Q: What does BLYP give for Cs<sub>2</sub>H<sub>5</sub>In in No. 123 (-1% uniaxial strain along [110])?
A: The directional harmonic mean hole mass ⟨1/m<sub>h</sub>*⟩⁻¹ is 0.855 m_e.

Q: What does r2SCAN give for Br<sub>6</sub>CrNa<sub>3</sub> in No. 163 (remark: doubtful)?
A: The directional harmonic mean hole mass ⟨1/m<sub>h</sub>*⟩⁻¹ is 3.956 m_e.

Task: estimate the PBEsol+U result for MoO<sub>8</sub>V<sub>2</sub> in No. 35 (-1.5% uniaxial strain along [100]).
Answer: directional harmonic mean hole mass ⟨1/m<sub>h</sub>*⟩⁻¹ 1.990 m_e, strain energy per atom 2.130 meV/atom and tension-positive uniaxial stress -3.345 GPa

Task: estimate the LDA result for C<sub>2</sub>CaO<sub>6</sub>Sn in No. 148 (+1.5% biaxial strain in the (0001) plane).
Answer: directional harmonic mean hole mass ⟨1/m<sub>h</sub>*⟩⁻¹ 2.198 m_e, strain energy per atom 1.844 meV/atom and direction-averaged in-plane stress σ<sub>ip</sub> (positive for tension) 1.586 GPa

Q: What does rVV10 give for C2N2Te3 in Pnma (+1.2% biaxial strain in the (100) plane) (remark: doubtful)?
A: The directional harmonic mean hole mass ⟨1/m<sub>h</sub>*⟩⁻¹ is 1.416 m_e.

Q: What does PBEsol give for Na<sub>2</sub>SSe<sub>3</sub>Ta<sub>2</sub> in No. 156 (+2% biaxial strain in the (0001) plane)?
A: The directional harmonic mean hole mass ⟨1/m<sub>h</sub>*⟩⁻¹ is 0.695 m_e, the strain energy per atom is 7.714 meV/atom and the direction-averaged in-plane stress σ<sub>ip</sub> (positive for tension) is 3.266 GPa.

Measurements on unstrained CsPbBr3 (Pnma) find a hole mass of 0.26 m_e (angle-resolved photoelectron spectroscopy).
Q: What does PBEsol give for cubic cesium lead tribromide in No. 221 (-4.5% uniaxial strain along [001], other dimensions held)?
A: The directional harmonic mean hole mass ⟨1/m<sub>h</sub>*⟩⁻¹ is 0.107 m_e, the strain energy per atom is 16.11 meV/atom and the tension-positive uniaxial stress is -3.062 GPa.

Q: What does PBEsol give for Cl<sub>4</sub>Li<sub>2</sub>Mn in No. 82 (remark: doubtful)?
A: The directional harmonic mean hole mass ⟨1/m<sub>h</sub>*⟩⁻¹ is 2.722 m_e.

Task: estimate the r²SCAN+D3(BJ) result for Ga<sub>2</sub>In<sub>2</sub>SSe<sub>3</sub> in No. 6 (-2.4% biaxial strain in the (001) plane).
Answer: directional harmonic mean hole mass ⟨1/m<sub>h</sub>*⟩⁻¹ 0.360 m_e, strain energy per atom 10.41 meV/atom and direction-averaged in-plane stress σ<sub>ip</sub> (positive for tension) -2.703 GPa

Task: estimate the mTASK result for RbSe<sub>2</sub>Yb in No. 194 (remark: 4f levels left out).
Answer: directional harmonic mean hole mass ⟨1/m<sub>h</sub>*⟩⁻¹ 0.620 m_e

Task: estimate the LDA result for C<sub>12</sub>H<sub>12</sub>N<sub>2</sub>Te<sub>2</sub> in No. 2 (at 2 GPa).
Answer: directional harmonic mean hole mass ⟨1/m<sub>h</sub>*⟩⁻¹ 0.868 m_e

Q: What does WC give for GeSrTe<sub>2</sub> in No. 123 (remark: doubtful)?
A: The directional harmonic mean hole mass ⟨1/m<sub>h</sub>*⟩⁻¹ is 0.148 m_e.